Mg₂PdO₄ [Imma], neutral Mg-site vacancy (4-fold site), 56-atom cell | r2SCAN+D3(BJ) | theoretical largest gap near E_F: 0.693 eV | theoretical HOMO-LUMO gap: 0.000 eV
YGaSe2 [R-3m], neutral Y vacancy, 28-atom cell | r²SCAN | theoretical largest gap near E_F: 0.902 eV | theoretical HOMO-LUMO gap: 0.000 eV
Be₂HgZnSe₄ [Cm], As dopant on a Se site (next to 3 Be and 1 Zn), 12.5% As | HSE06 | theoretical largest gap near E_F: 1.728 eV | theoretical HOMO-LUMO gap: 0.000 eV
CaMg₆VO₈ [P4/mmm], neutral vanadium on the Mg site (site 2 of 3), 32-atom cell | HSE06 | theoretical largest gap near E_F: 2.290 eV | theoretical HOMO-LUMO gap: 2.290 eV | net μ_spin per cell: 8.999 μB | largest on-site spin moment: 2.638 μB
In₄GaAl₃P₈ [Cm] | LDA | theoretical largest gap near E_F: 1.199 eV | theoretical HOMO-LUMO gap: 1.199 eV
GeS2 [P42/nmc], Si substituting for Ge, 1 in 8 | GW (G₀W₀@PBEsol) | theoretical largest gap near E_F: 2.509 eV | theoretical HOMO-LUMO gap: 2.509 eV; vs experiment: undoped GeS2 (amorphous): optical gap 3.07 eV
Fr₂MgH₄ [I4/mmm], neutral H self-interstitial, 35-atom cell | HSE06 | theoretical largest gap near E_F: 2.234 eV | theoretical HOMO-LUMO gap: 1.455 eV | net μ_spin per cell: 1 μB
TlHgInCl₆ [P312] | sX-LDA | theoretical largest gap near E_F: 3.748 eV | theoretical HOMO-LUMO gap: 3.748 eV
Ge5Si3 [Amm2] | r2SCAN-L | theoretical largest gap near E_F: 0.485 eV | theoretical HOMO-LUMO gap: 0.485 eV
Cd5Hg3S4Se4 [R3m], As substituting for Se (site 2 of 4), 1 in 12 | HSE06 | theoretical largest gap near E_F: 0.328 eV | theoretical HOMO-LUMO gap: 0.000 eV
KCd₂Zn₂As₃ [R-3m] | CAM-B3LYP | theoretical largest gap near E_F: 2.649 eV | theoretical HOMO-LUMO gap: 2.649 eV
tritin tetroxide [P2₁/c], Na dopant on a Sn site (3-fold site), 1 in 12 | MS-B86bl | theoretical largest gap near E_F: 1.548 eV | theoretical HOMO-LUMO gap: 0.000 eV; vs experiment: Sn3O4 (P21/c): band gap 2.61 eV (nanostructure, diffuse reflectance)
Mg₂HgZn₂Se₅ [I-4m2], As dopant on a Se site (next to 4 Mg), 1 in 25 | HSE06 | theoretical largest gap near E_F: 1.545 eV | theoretical HOMO-LUMO gap: 0.000 eV | net μ_spin per cell: 1 μB | largest on-site spin moment: 0.401 μB
Al₅P₂Sb₃ [I-4m2], As dopant on a P site, 1 in 10 | HSE06 | theoretical largest gap near E_F: 1.307 eV | theoretical HOMO-LUMO gap: 1.307 eV
GeSi7 [Pmn21], P substituting for Ge, 1 in 4 | MS-B86bl | theoretical largest gap near E_F: 0.783 eV | theoretical HOMO-LUMO gap: 0.000 eV
Hg2Zn3Se5 [Cm], Cd substituting for Zn (site 1 of 3), 1 in 9 | HSE06 | theoretical largest gap near E_F: 0.714 eV | theoretical HOMO-LUMO gap: 0.714 eV
Ga4TeSe3 [P21/m], As substituting for Te, 1 in 4 | r2SCAN+D3(BJ) | theoretical largest gap near E_F: 0.861 eV | theoretical HOMO-LUMO gap: 0.000 eV
zinc-blende InP [F-43m], Ni substituting for In, 1 in 16 | DD-PBE0 (remark: doubtful: the moment doesn't fit the electron count, so bands are partly filled on this k-mesh) | theoretical largest gap near E_F: 0.361 eV | theoretical HOMO-LUMO gap: 0.000 eV | net μ_spin per cell: 0.750 μB | largest on-site spin moment: 0.584 μB; vs experiment: undoped InP (zincblende, F-43m): band gap 1.34 eV (300 K, direct)
Ga₅Al₃PAs₇ [P1] | PBEsol | theoretical largest gap near E_F: 1.039 eV | theoretical HOMO-LUMO gap: 1.039 eV
Pb₃CdS₄ [Imm2] | LDA | theoretical largest gap near E_F: 0.650 eV | theoretical HOMO-LUMO gap: 0.650 eV
magnesium tetraboride [Pnma] | HSE06 | theoretical largest gap near E_F: 0.697 eV | theoretical HOMO-LUMO gap: 0.697 eV
KAuSe [Cmcm] | B3LYP (remark: doubtful: it relaxed to a cell whose proportions differ from the given one's by over 8%) | theoretical largest gap near E_F: 2.894 eV | theoretical HOMO-LUMO gap: 2.894 eV
Zr2TiS6 [P-3m1] | LDA | theoretical largest gap near E_F: 0.285 eV | theoretical HOMO-LUMO gap: 0.285 eV
Rb2Mg3GeP4 [C222], C substituting for P, 1 in 16 | HSE06 | theoretical largest gap near E_F: 1.347 eV | theoretical HOMO-LUMO gap: 1.347 eV | net μ_spin per cell: 1 μB | largest on-site spin moment: 0.470 μB
antifluorite lithium sulphide, neutral S-site vacancy, 48-atom cell | HSE06@PBE | theoretical largest gap near E_F: 2.319 eV | theoretical HOMO-LUMO gap: 1.898 eV
Mg₃CdSe₄ [P-43m], Sb dopant on a Se site, 1 in 16 | HSE06 | theoretical largest gap near E_F: 1.012 eV | theoretical HOMO-LUMO gap: 0.913 eV | net μ_spin per cell: 1 μB | largest on-site spin moment: 0.324 μB
Y2LuAlO6 [R-3], neutral O vacancy, 30-atom cell | r²SCAN | theoretical largest gap near E_F: 2.375 eV | theoretical HOMO-LUMO gap: 1.447 eV
SrCaNF [R3m], Cl substituting for F, 1 in 13 | HSE06 | theoretical largest gap near E_F: 2.862 eV | theoretical HOMO-LUMO gap: 2.862 eV
Na₂TiTeO₆ [R-3], neutral Ti on the Te site, 40-atom cell | LDA+U (remark: doubtful: the moment doesn't fit the electron count, so bands are partly filled on this k-mesh) | theoretical largest gap near E_F: 1.806 eV | theoretical HOMO-LUMO gap: 0.000 eV
Ba₃NiO₄ [R-3c] | DD-RSH-CAM | theoretical largest gap near E_F: 4.581 eV | theoretical HOMO-LUMO gap: 4.581 eV | largest on-site spin moment: 1.774 μB
titanite-type CaGe₂O₅ [C2/c], B dopant on a Ge site (4-fold site), 1 in 8 | PBEsol | theoretical largest gap near E_F: 2.731 eV | theoretical HOMO-LUMO gap: 0.000 eV
rhombohedral BiAlO₃ [R3c] | PBEsol+D3 | theoretical largest gap near E_F: 2.850 eV | theoretical HOMO-LUMO gap: 2.850 eV